Computed values

formula  symmetry  functional  remark  result  observed
NaNiHP2O7  P-1  r²SCAN+U shifted to the HSE06 gap  -  long-wavelength index of refraction 1.63; electronic dielectric constant 2.66; index of refraction at 589 nm 1.64; birefringence in the long-wavelength limit 0.048; Δn(589 nm) 0.050; V-number 71  -
Pt$_{4}$AlSi$_{3}$  No. 6  DFT-r2SCAN  -  shear modulus 79.8 GPa; Young's modulus E 210 GPa; negative ratio of transverse to axial strain 0.31; mass per unit volume 12.2 g/cm3; B 188 GPa; A$_{U}$ 0.47  -
La$_{8}$Ga$_{2}$Sn  No. 12  DFT-r2SCAN  -  volume per atom 31.2 Å^3/atom  -
LaRh$_{3}$Pd$_{2}$  No. 191  DFT-r2SCAN  -  real permittivity ε′ at 633 nm -11; imaginary permittivity ε″ at 633 nm 23  -
MgNi$_{6}$As$_{3}$P  No. 187  DFT-r2SCAN  -  volume per atom 12.9 Å^3/atom  -
L10 PdHg  -  DFT-r2SCAN  -  volume per atom 17.5 Å^3/atom  volume 16.95 Å³/atom (diffraction)
KSm$_{2}$Sb$_{3}$Se$_{8}$  No. 62  r²SCAN+rVV10  -  Bader volume averaged over K sites 20.3 Å^3; Bader volume averaged over Sm sites 18.4 Å^3; Bader volume averaged over Sb sites 23.3 Å^3; Bader volume averaged over Se sites 31.6 Å^3  -
C$_{19}$H$_{15}$F$_{3}$N$_{2}$  No. 2  r²SCAN+rVV10  -  average partial charge on carbon by Bader partitioning 0.14 e; average partial charge on hydrogen by Bader partitioning 0.06 e; average partial charge on nitrogen by Bader partitioning -0.77 e; average partial charge on fluorine by Bader partitioning -0.68 e  -
CdInAlCl$_{6}$  No. 149  r²SCAN+rVV10  -  m$_{n}$* parallel to the (001) plane 0.61 m₀; electron effective mass m$_{e}$* along the c direction 0.82 m₀  -
tetragonal Ta$_{5}$Si$_{3}$  -  DFT-r2SCAN  -  volume per atom 15.8 Å^3/atom  volume 15.44 Å³/atom (diffraction)
Ca2Zn3Ga  Cm  DFT-r2SCAN  -  width of the hyperbolic frequency range 0.00 eV; average imaginary part of the interband relative permittivity (800–2500 nm) 39  -
Ca$_{3}$Sn$_{2}$S$_{7}$  No. 173  r²SCAN+rVV10  -  energy separation between the two highest valence bands 0.00 eV  -
C$_{20}$H$_{15}$N$_{2}$OP  No. 2  r²SCAN+rVV10  -  number of electrons in occupied 2p states per O atom 5.0; VBM-referenced center of mass of the occupied O 2p partial DOS -2.12 eV; number of electrons in occupied 2p states per N atom 3.5; VBM-referenced center of mass of the occupied N 2p partial DOS -3.67 eV  -
Tl$_{3}$CuF$_{6}$  No. 166  DFT-r2SCAN  -  spacing between the uppermost valence band and the next one of like spin 0.77 eV  -
K$_{3}$CrPu$_{2}$S$_{6}$  No. 12  r²SCAN shifted to the HSE06 gap  -  index of refraction at 589 nm for light polarized perpendicular to the ab-plane 2.25; refractive index along the a axis at 589 nm 2.41; b-axis refractive index at 589 nm 3.63  -
NaHgAsO$_{4}$  No. 63  DFT-r2SCAN  -  average partial charge on sodium by Bader partitioning 0.90 e; average partial charge on mercury by Bader partitioning 1.09 e; average partial charge on arsenic by Bader partitioning 2.79 e; average partial charge on oxygen by Bader partitioning -1.19 e  -
K$_{2}$CdGeSe$_{4}$  No. 121  r²SCAN+rVV10 shifted to the HSE06 gap  -  long-wavelength index of refraction 2.32; electronic dielectric constant 5.38; index of refraction at 589 nm 2.46; birefringence in the long-wavelength limit 0.203; Δn(589 nm) 0.240; V-number 12  -
K2Y2TiS6  C2/m  r²SCAN + spin-orbit coupling  -  band gap E$_{g}$ including spin-orbit coupling (r2SCAN) 1.50 eV  -
Mg$_{2}$Au$_{4}$GaSn  No. 166  DFT-r2SCAN  elastically unstable  elastic constant C$_{11}$ 125 GPa; elastic constant C$_{12}$ 82.1 GPa; elastic constant C$_{13}$ 76.6 GPa; elastic constant C$_{33}$ 98.6 GPa; elastic constant C$_{44}$ 4.2 GPa; elastic constant C$_{14}$ -13.3 GPa  -
Sc2V2O7  Fd-3m  r²SCAN+U  -  density of states effective mass for electrons 0.57 m₀; N$_{C}$ (300 K) 1.1e+19 cm⁻³; energy of the next same-spin conduction band above the lowest conduction band 0.00 eV; energy separation to the opposite-spin conduction band minimum 0.94 eV; m$_{h}$ 4.0 m₀; density of states effective mass of holes 7.1 m₀  -
Y$_{5}$CoTe$_{4}$  No. 87  r²SCAN+rVV10  -  theoretical band-gap energy 0.24 eV  -
RhTe$_{6}$Br$_{3}$  No. 167  r²SCAN+rVV10  -  Bader volume averaged over Rh sites 17.6 Å^3; Bader volume averaged over Te sites 30.8 Å^3; Bader volume averaged over Br sites 35.5 Å^3  -
Sr$_{2}$Pt$_{4}$Zn$_{3}$Si  No. 115  DFT-r2SCAN  -  Bader volume averaged over Sr sites 17.7 Å^3; Bader volume averaged over Pt sites 25.3 Å^3; Bader volume averaged over Zn sites 13.7 Å^3; Bader volume averaged over Si sites 14.2 Å^3  -
CsLuMnSe$_{3}$  No. 63  r²SCAN+rVV10  -  m*$_{h}$,b 2.0 m₀; c-axis hole mass m$_{h}$,c 5.1 m₀; a-axis hole effective mass 8.1 m₀  -
Rb2(O2)F6  P1  DFT-r2SCAN  -  number of electrons in occupied 4p states per Rb atom 6.0; VBM-referenced center of mass of the occupied Rb 4p partial DOS -7.18 eV; number of electrons in occupied 2p states per O atom 3.4; VBM-referenced center of mass of the occupied O 2p partial DOS -6.82 eV; number of electrons in occupied 2p states per F atom 5.4; VBM-referenced center of mass of the occupied F 2p partial DOS -1.72 eV  -
La$_{5}$PTe$_{5}$  No. 12  r²SCAN+rVV10  -  d$_{NN}$(La–P) 3.00 Å; d$_{NN}$(La–Te) 3.14 Å  -
Pd2PtCu4  Immm  DFT-r2SCAN  -  EFG V$_{zz}$ (Pd) 2.11 ×10²¹ V/m²; η of the EFG at Pd 0.56; absolute value of eQV_zz/h at the palladium nucleus 33.7 MHz; frequency of the uppermost Pd NQR line 9.59 MHz  -
BaGa$_{2}$GeS$_{6}$  No. 1  r²SCAN + spin-orbit coupling  -  valence-band spin-splitting energy 10 meV; conduction-electron spin splitting 4 meV  -
Ta$_{5}$P$_{4}$  No. 87  DFT-r2SCAN  -  ħω_p (intraband, unscreened) 2.54 eV; smallest eigenvalue of the unscreened plasma frequency tensor 2.16 eV; lowest bulk plasmon energy 21.20 eV; fraction of incident sunlight absorbed by an opaque specimen 47 %; light transmittance τ$_{v}$ of a 10 nm layer 27 %; width of the hyperbolic frequency range 0.00 eV  -
Li$_{2}$NiSn$_{3}$O$_{8}$  No. 166  r²SCAN+U  -  formation energy relative to the convex hull 9 meV atom⁻¹; mass per unit volume 5.58 g/cm3; formation energy E$_{f}$ calculated with spin–orbit coupling (SOC) -1.920 eV/atom  -
Ti$_{2}$AlGe$_{3}$  No. 38  DFT-r2SCAN  -  interband imaginary permittivity ε″ at 0.5 eV 40; interband imaginary permittivity ε″ at 0.75 eV 35; interband imaginary permittivity ε″ at 1 eV 27; interband imaginary permittivity ε″ at 1.25 eV 28; interband imaginary permittivity ε″ at 1.5 eV 23; interband imaginary permittivity ε″ at 2 eV 22  -
SrNi$_{2}$V$_{2}$O$_{8}$  No. 110  r²SCAN+U  -  average electron effective mass 7.20 m₀  -